Simulation summary

rock-salt MnO [Fm-3m] by GGA-PBE (remark: not the ground state) → total magnetic moment per atom 2.37 Bohr magnetons per atom
Sr3Fe2O5 [Immm], +1% biaxial strain in the (001) plane, other dimensions held by GGA-PBEsol (remark: doubtful) → total magnetic moment per atom 0.50 Bohr magnetons per atom
BaMnSb2 [I-4m2], at 8 GPa by GGA-PBEsol → total magnetic moment per atom 0.00 Bohr magnetons per atom
Mn2PCl [Cm] by GGA-PBE → total magnetic moment per atom 0.00 Bohr magnetons per atom
ZnMnO2 [C2/m] by BLYP → total magnetic moment per atom 0.00 Bohr magnetons per atom
AlCo [P6_3/mmc] by WC → total magnetic moment per atom 0.24 Bohr magnetons per atom
BaCa3F16Mn4 [Cm] by PBE+U → total magnetic moment per atom 0.00 Bohr magnetons per atom
monoclinic MnS4Sb2 [C2/m], +0.75% biaxial strain in the (001) plane by HSEsol → total magnetic moment per atom 0.71 Bohr magnetons per atom
O3RuSr [P4/mbm] by GGA-PBE → total magnetic moment per atom 0.34 Bohr magnetons per atom; vs experiment: O3RuSr (orthorhombic distorted perovskite (GdFeO3 type), Pnma): saturation moment per atom = 0.28 μB (high-field magnetization)
F4Li2MnO [Cmc2_1] by r²SCAN → total magnetic moment per atom 0.38 Bohr magnetons per atom
NiAs-type CrTe [P63/mmc], spins ferromagnetic by r²SCAN → total magnetic moment per atom 2.00 Bohr magnetons per atom; vs experiment: CrTe (hexagonal pyrrhotite structure, P63/mmc): saturation moment per atom = 1.2 μB (0 K)
VGe3 [Pm-3n], on the lattice of NbGe3 by GGA-PBE → total magnetic moment per atom 0.48 Bohr magnetons per atom
Au4V [I4/m], -1.2% biaxial strain in the (110) plane by LDA → total magnetic moment per atom 0.34 Bohr magnetons per atom; vs experiment: unstrained Au4V (I4/m): saturation moment per atom = 0.2013 μB (pulsed-field magnetization)
ScMnNi2P2 [Pmn21], +1% biaxial strain in the (001) plane by GGA-PBEsol → total magnetic moment per atom 0.55 Bohr magnetons per atom
RbCuScN2 [P-4m2], +3% uniaxial strain along [100], other dimensions held by GGA-PBE → total magnetic moment per atom 0.11 Bohr magnetons per atom
MnGe [P213] by GGA-PBE → total magnetic moment per atom 0.95 Bohr magnetons per atom; vs experiment: saturation moment per atom = 0.95 μB (B20, in a saturating field, 5 K, approximate; field-induced technical saturation above about 13 T, helimagnet, magnetization curves)
MnCo3 [P4/mmm], +1% biaxial strain in the (001) plane by r2SCAN+rVV10 → total magnetic moment per atom 2.24 Bohr magnetons per atom; vs experiment: unstrained Co0.75Mn0.25 (alloy, Fm-3m): saturation moment per atom = 0.5 μB (magnetisation)
Co3Pd [P-6m2] by WC → total magnetic moment per atom 1.38 Bohr magnetons per atom
FeNi4Pt3 [I4/mmm] by PW91 → total magnetic moment per atom 0.84 Bohr magnetons per atom
CrNaS2 [C2/m] by r²SCAN → total magnetic moment per atom 0.00 Bohr magnetons per atom
Ba6MnO18Ti5 [P3m1] by r²SCAN → total magnetic moment per atom 0.10 Bohr magnetons per atom
ZrMnNi2 [Pm], on the lattice of ZrTiNi2 by AM05 → total magnetic moment per atom 0.94 Bohr magnetons per atom
LiAsCr4O8 [I-4m2] by vdW-DF → total magnetic moment per atom 0.00 Bohr magnetons per atom
Cl4CoLi2 [Cmmm], -3% biaxial strain in the (001) plane by GGA-PBEsol → total magnetic moment per atom 0.43 Bohr magnetons per atom; vs experiment: unstrained Cl4CoLi2 (Cmmm): saturation moment per atom = 0.34 μB (powder, in a saturating field, 2.5 K, SQUID magnetisation at 70 kOe)